rock-salt ZnO by rVV10 => volume 10.3 Å³/atom; vs measured: ZnO (P63mc): volume = 11.90 Å³/atom (298 K, diffraction)
ordered Ga₀.₅Al₀.₅BP₂ (Pm), -1.6% biaxial strain in the (100) plane by PBE0 => volume 15.4 Å³/atom
Cd2Br3Cl3 (C2), at 1 GPa by optB88-vdW => volume 28.3 Å³/atom
AgK₂SbO₄ (I4̄), +2% biaxial strain in the (001) plane by DFT (LDA) => volume 17.4 Å³/atom